YBiTe3 (P21/m) by r2SCAN+D4 → formation energy per atom -1.0 eV atom⁻¹
Al8SbAs7 (F-43m) by hybrid DFT (HSE06) → formation energy per atom -0.6 eV atom⁻¹
Nb6C5 (Pmmm) by DFT (r2SCAN) → formation energy per atom -0.6 eV atom⁻¹
NiZr2N2 (I4/mmm) by DFT (r2SCAN) → formation energy per atom -1.6 eV atom⁻¹
Nd2W3O12 (Pbcn) by DFT (r2SCAN) → formation energy per atom -2.8 eV atom⁻¹ [lab value: Nd2W3O12 (C2/c): formation enthalpy = -4580.6 kJ/mol]
Zn15RhO16 (Cm) by DFT (r2SCAN) → formation energy per atom -1.5 eV atom⁻¹
TlBi2Te4 (R-3m) by r2SCAN+rVV10 → formation energy per atom -0.2 eV atom⁻¹
Co4Pt5 (I4/mmm) by DFT (r2SCAN) → formation energy per atom -0.1 eV atom⁻¹
Tb3Se2 (R-3m) by r2SCAN+rVV10 → formation energy per atom -1.6 eV atom⁻¹
ZrIn15As16 (I-42m) by r2SCAN+rVV10 → formation energy per atom -0.4 eV atom⁻¹
CuGaSnS4 (I-4) by HSE06+D3 → formation energy per atom -0.6 eV atom⁻¹
Y3GaC (Pm-3m) by DFT (r2SCAN) → formation energy per atom -0.6 eV atom⁻¹
Na2CuTaSe4 (Fddd) by DFT (r2SCAN) → formation energy per atom -0.9 eV atom⁻¹
BiRuO5 (P1) by DFT (r2SCAN) → formation energy per atom -0.9 eV atom⁻¹
KSbO3-type La3Ir3O11 by DFT (r2SCAN) → formation energy per atom -2.2 eV atom⁻¹
Sr16Y8Ta7NbO48 (I4/m) by DFT (r2SCAN) → formation energy per atom -3.5 eV atom⁻¹
Ba2TiSnO6 (Fm-3m) by hybrid DFT (HSE06) → formation energy per atom -2.7 eV atom⁻¹
RbV5Se8 (C2/m) by r2SCAN+rVV10 → formation energy per atom -1.1 eV atom⁻¹
Sr16LuRh7Ta8O48 (I4/m) by r2SCANh → formation energy per atom -2.9 eV atom⁻¹
Na2GeTeO6 (P-31c) by DFT (r2SCAN) → formation energy per atom -1.7 eV atom⁻¹
tetragonal BaTiO3 (P4mm) by hybrid DFT (HSE06) → formation energy per atom -3.2 eV atom⁻¹ [lab value: formation enthalpy = -1660 kJ/mol (298 K, Barin's thermochemical tables)]
AgGaAl2 (R-3m) by DFT (r2SCAN) → formation energy per atom 0.0 eV atom⁻¹
BaPdZn (P63/mmc) by DFT-LDA → formation energy per atom -0.5 eV atom⁻¹
FeGa2F9 (P-3c1) by r2SCAN+rVV10 → formation energy per atom -2.8 eV atom⁻¹